compound, symmetry, system, functional, remark, result, lab value
calcite-type vanadium(III) borate, -, on the r2SCAN+U structure, G0W0@HSE06, -, calculated minimum direct energy gap 3.66 eV, -
scheelite-type lead molybdenum oxide, -, -, DFT (PBE), -, lattice parameter along the a axis 5.510 Å; c lattice constant 12.313 Å, "a = 5.435, c = 12.11 Å (wulfenite)"
IrSb₃ (iridium triantimonide), "Im-3, #204", -, BEEF-vdW, -, formation energy from the elements -0.28 eV atom⁻¹, "formation enthalpy -182 kJ/mol (powder, high-temperature direct synthesis calorimetry)"
Na₂CdGe₂Se₆, "Cc, #9", -, HSE06+D3, -, average volume per atom 26.0 Å3/atom, "volume 27.11 Å³/atom (296 K, diffraction)"
delafossite copper indium oxide, "R-3m, #166", -, DFT (r2SCAN), the highest of several in any direction, LO phonon frequency at Γ 715 cm⁻¹, -
K₄Si₂₃, "Pm-3n, #223", -, revPBE+D3, -, longitudinal acoustic velocity (v_L) 7.94 km s⁻¹; v_T 4.77 km s⁻¹; T_Debye 582 K, Debye temperature 577 K (type-I clathrate)
ScAu₂, "I4/mmm, #139", -, AM05, -, formation energy from the elements -0.83 eV atom⁻¹, formation enthalpy -250.2 kJ/mol (high-temperature direct synthesis calorimetry)
Li₂In₂SiS₆, "Cc, #9", -, DFT (PBE), -, average volume per atom 22.9 Å3/atom, "volume 21.87 Å³/atom (296 K, diffraction)"
ThCr2Si2-type LaPd₂As₂, -, -, HSE06+D3, -, T_Debye 319 K, "Debye temperature 261 K (calorimetric, low-temperature specific heat)"
fluorite-type LuH2, Fm-3m, -, r2SCANh, -, T_Debye 406 K, Debye temperature 361 K
AgVO₂(IO₃)₂, "Pccn, #56", -, B3LYP, it relaxed far from the starting structure, calculated minimum direct energy gap 3.34 eV, -
Hg3AsS4Cl, P63mc, -, r2SCAN0, -, calculated minimum direct energy gap 3.64 eV, -
AlB2-type zirconium boride, -, -, hybrid DFT (HSE06), -, lattice parameter along the a axis 3.161 Å; c lattice constant 3.518 Å, "a = 3.17, c = 3.53 Å"
CeCoIn₅, "P4/mmm, #123", -, BLYP, -, lattice parameter along the a axis 4.760 Å; c lattice constant 7.762 Å, "a = 4.62, c = 7.56 Å (powder X-ray diffraction)"
LiCrGe2O6, P21/c, -, LAK, -, lattice parameter along the a axis 9.593 Å; b-axis lattice constant 8.833 Å; c lattice constant 5.405 Å; β angle 103.00 °, "a = 9.792, b = 8.715, c = 5.335 Å (monoclinic pyroxene, low-temperature, 2 K, neutron powder diffraction, on the paper's own axes)"
alpha-ZrCr₂, -, -, OFR2, -, spin magnetic moment μ_S on the chromium atom 0.00 μB, -
CsCuS₆, "P-1, #2", -, r2SCAN+D3, -, calculated minimum direct energy gap 1.21 eV, band gap 2.2 eV
t-sodium tetrathioantimonate, -, -, revPBE, the highest of several in any direction, LO phonon frequency at Γ 378 cm⁻¹, -
antifluorite dilithium telluride, -, -, DFT (r2SCAN), -, average volume per atom 23.1 Å3/atom, volume 22.93 Å³/atom (diffraction)
D022 vanadium trialuminide, -, -, DFT (PBEsol), -, formation energy from the elements -0.28 eV atom⁻¹, "formation enthalpy -111 kJ/mol, or -0.288 eV per atom (at 298 K, by calorimetry)"
trippkeite (copper(II) metaarsenite), -, -, r2SCAN+D3, without LO-TO splitting, highest optical phonon frequency at Γ 788 cm⁻¹, "highest zone-centre phonon 806.4 cm⁻¹ (tetragonal trippkeite (schafarzikite type), 295 K, Raman spectroscopy)"
CeNiC₂, "Amm2, #38", -, RPBE, -, lattice parameter along the a axis 3.869 Å; b-axis lattice constant 4.569 Å; c lattice constant 6.070 Å, "a = 3.874, b = 4.546, c = 6.159 Å (orthorhombic Amm2, 293 K, single crystal XRD, on the paper's own axes)"
tetragonal BiOBr, P4/nmm, -, RPBE, it relaxed far from the starting structure, average volume per atom 27.6 Å3/atom, volume 20.64 Å³/atom (diffraction)
spinel cadmium thiochromite, "Fd-3m, #227", on the r2SCAN structure, "r2SCAN with independent particles and HSE06's gap, at 589 nm", -, optical index n 3.08; n_max − n_min 0.000, "refractive index 3.57 (polycrystal, at 633 nm, hot-pressed)"